{"formula": "monoclinic HgPb2Se6Sn3", "sg": "C2/m", "xc": "r2SCAN0", "theoretical smallest direct gap [eV]": 1.421}
{"formula": "hexagonal AsBeCs", "sg": "P63/mmc", "xc": "r2SCAN+rVV10", "mean electron effective mass [electron masses]": 0.33}
{"formula": "monoclinic AlGaTe3", "sg": "Cc", "case": "ε_biax = +2% in the (100) plane", "xc": "HSE12s", "remark": "without LO-TO splitting", "highest zone-center phonon frequency [cm⁻¹]": 341}
{"formula": "cubic digold sulfide", "sg": "Pn-3m", "case": "+0.8% [111] uniaxial strain", "xc": "r²SCAN", "volume [Å³ per atom]": 24.5, "measured": "unstrained Au2S (Pn-3m): volume = 21.09 Å³/atom (diffraction)"}
{"formula": "trigonal Hg5MgSe4Te2", "sg": "P3m1", "xc": "SG4", "lowest optical phonon at the zone centre (negative if imaginary) [cm⁻¹]": 15.50}
{"formula": "tetragonal AuCaSi3", "sg": "I4mm", "xc": "PET-MAD-S 1.6 (machine-learned potential)", "bulk modulus [GPa]": 90}
{"formula": "rhombohedral AuBaIrNi", "sg": "R3m", "xc": "r2SCAN+rVV10", "theoretical band gap [eV]": 0.00}
{"formula": "orthorhombic Cs3O2S2Ta", "sg": "Imm2", "case": "at the lattice parameters of Cs3VO2S2", "xc": "r²SCAN", "remark": "doubtful: it relaxed to a cell whose proportions differ from the given one's by over 8%", "lowest optical phonon at the zone centre (negative if imaginary) [cm⁻¹]": -72.31, "mean electronic relative permittivity": 3.073, "long-wavelength refractive index (mean over directions)": 1.753}
{"formula": "orthorhombic BeHg3S2Se2", "sg": "Fmm2", "case": "ε_biax = -2% in the (001) plane", "xc": "vdW-DF-cx", "volume [Å³ per atom]": 23.6}
{"formula": "cubic Cl6Fr2InTl", "sg": "Fm-3m", "xc": "PBEsol+D3(BJ)-ATM+SOC", "mean electron effective mass [electron masses]": 0.34}
{"formula": "cubic N2PRb", "sg": "Fd-3m", "xc": "SCAN", "volume [Å³ per atom]": 13.0}
{"formula": "rhombohedral GeInTe", "sg": "R-3m", "xc": "rVV10", "remark": "without LO-TO splitting", "highest zone-center phonon frequency [cm⁻¹]": 228}
{"formula": "monoclinic Ag2Au3", "sg": "C2/m", "case": "under 2 GPa", "xc": "MACE-MPA-0 (machine-learned potential)", "remark": "without LO-TO splitting", "highest zone-center phonon frequency [cm⁻¹]": 142}
{"formula": "triclinic AsHg2I2", "sg": "P-1", "xc": "PET-OMat-S+D3(BJ) (machine-learned potential)", "shear modulus (Hill average) [GPa]": 7.79, "Young's modulus (Hill average) [GPa]": 20.11, "Poisson's ratio (Hill average)": 0.291, "longitudinal speed of sound in a polycrystal [km/s]": 1.901, "transverse speed of sound in a polycrystal [km/s]": 1.032, "elastic Debye temperature [K]": 106.7}
{"formula": "cubic double perovskite strontium aluminum tantalate", "case": "-1.2% [001] uniaxial strain", "xc": "PET-OMat-S (machine-learned potential)", "volume [Å³ per atom]": 12.1}
{"formula": "orthorhombic Ba2Bi3PZn4", "sg": "C222", "xc": "GGA-PBEsol", "volume [Å³ per atom]": 25.3}
{"formula": "rhombohedral nickel(II) stannate", "sg": "R-3", "case": "-2.25% strain along the [11-20] axis, no transverse cell relaxation", "xc": "HSE", "mean distance to the nearest neighbour [Å]": 2.012, "shortest distance from Ni to its first shell of neighbours [Å]": 2.029, "longest distance from Ni to its first shell of neighbours [Å]": 2.138}
{"formula": "tetragonal Be2P4SiSn", "sg": "I-4", "xc": "r²SCAN", "density [g/cm³]": 3.286, "mean distance to the nearest neighbour [Å]": 2.230, "lattice constant a [Å]": 5.262, "lattice constant c [Å]": 10.54, "mean distance from the Sn site to its 4 nearest neighbours [Å]": 2.488}
{"formula": "tetragonal AlInP2", "sg": "P-4m2", "xc": "HSE", "lattice constant a [Å]": 4.016, "lattice constant c [Å]": 11.38, "density [g/cm³]": 3.685, "mean distance to the nearest neighbour [Å]": 2.442, "shortest distance from In to its first shell of neighbours [Å]": 2.525, "longest distance from In to its first shell of neighbours [Å]": 2.535}
{"formula": "cubic calcium magnesium silicide", "sg": "F-43m", "xc": "GGA-PBEsol", "bulk modulus [GPa]": 46}
{"formula": "hexagonal Mo2Si", "sg": "P-62m", "xc": "optB86b-vdW", "density of states within about 0.2 eV of the Fermi level [states/eV per atom]": 0.617}
{"formula": "trigonal Au9LiPd2", "sg": "P-3m1", "xc": "r²SCAN", "formation energy [eV per atom]": -0.19}
{"formula": "BaLaSc2O6", "sg": "Fm-3m", "xc": "HSE", "volume [Å³ per atom]": 13.8}
{"formula": "tetragonal Ba2BiK2Sb", "sg": "P-4m2", "case": "ε_biax = -2.25% in the (100) plane", "xc": "r²SCAN", "remark": "without LO-TO splitting", "highest zone-center phonon frequency [cm⁻¹]": 132}
{"formula": "IrCuAl2", "sg": "P-6m2", "xc": "GGA-PBEsol", "volume [Å³ per atom]": 13.8}
{"formula": "rhombohedral AuIrSe2", "sg": "R-3m", "xc": "GGA-PBEsol", "formation energy [eV per atom]": -0.16}
{"formula": "Cd2AsI", "sg": "I-42d", "xc": "HSE", "theoretical smallest direct gap [eV]": 1.465}
{"formula": "SrMo2Ge2C", "sg": "P4/mmm", "xc": "BEEF-vdW", "density of states within about 0.4 eV of the Fermi level [states/eV per atom]": 0.511}
{"formula": "Mg3ZnO4", "sg": "P-6m2", "case": "-0.75% biaxial strain in the (0001) plane", "xc": "r²SCAN", "volume [Å³ per atom]": 10.9}
{"formula": "CaCu2Sn2", "sg": "C2/m", "case": "-1% uniaxial strain along [001]", "xc": "r2SCAN+D3(BJ)", "density of states within about 0.2 eV of the Fermi level [states/eV per atom]": 0.353, "energy relative to the unstrained cell [meV/atom]": 0.699, "uniaxial stress, positive in tension [GPa]": -1.021}
{"formula": "cubic HfPd6Sn", "sg": "Fm-3m", "xc": "HSE12s", "remark": "doubtful: it includes the strain energy of another functional's geometry", "energy of mixing from Pd3Sn and Pd3Hf in the Pm-3m structure [meV/atom]": 9.777}
{"formula": "tetragonal GePdRhZn", "sg": "P4mm", "xc": "GGA-PBEsol", "remark": "without LO-TO splitting", "highest zone-center phonon frequency [cm⁻¹]": 210}